| Compound | Symmetry | System | experiment | Functional | Calculated direct gap E_g,dir [eV] |
|---|---|---|---|---|---|
| Ge5SiN8 | Pm | +2.25% uniaxial strain along [010], other dimensions held | - | BLYP+D3 | 2.027 |
| Ba2BiTaO6 | Pmm2 | +3% uniaxial strain along [001], other dimensions held | Ba2BiTaO6 (R-3): band gap = 3.2 eV (film, 40 nm, optical absorption) | HSE06@PBE | 3.359 |
| Na3As-type Rb3Sb | - | - | Rb3Sb (β, Fm-3m): band gap = 1.0 eV | HSE06@PBE | 0.746 |
| Hf2SrBaO6 | P4/mmm | at 4.5 GPa | - | optB88-vdW | 3.837 |
| CdB2ZrO6 | R-3 | biaxial ε_∥ = +2%, (0001) plane | - | HSE06@PBE | 5.744 |
| AlScCu2O4 | P-3m1 | - | - | GW (G0W0@PBE) | 3.523 |
| CuNaSe | P4/nmm | - | - | hybrid DFT (HSE06) | 1.257 |
| CdPbTe2 | R-3m | - | - | hybrid DFT (HSE06) | 1.361 |
| ZrAl2BaO6 | P4/mmm | at 2.5 GPa | - | HSE06@PBE | 4.086 |
| In2Sb2Se3Te3 | Cm | - | - | HSE06@PBE | 0.587 |
| rhombohedral GeTe | - | biaxial ε_∥ = +0.8%, (11-20) plane | - | DFT (PBEsol) | 0.570 |
| delafossite AlAgO2 | R-3m | - | - | HSE06@PBE | 4.164 |
| TiMg2GeO6 | R3 | biaxial ε_∥ = +1.5%, (0001) plane | - | PBE0 | 5.725 |
| CPH6F | - | two-dimensional (2D) nanosheet | - | DFT (r2SCAN) | 5.218 |
| ordered CdSe0.25S0.75 | P-43m | - | - | PBEsol+D3(BJ) | 0.860 |
| Al2Ga4P5Sb | Cm | biaxial ε_∥ = +1.6%, (010) plane | - | RPBE | 0.590 |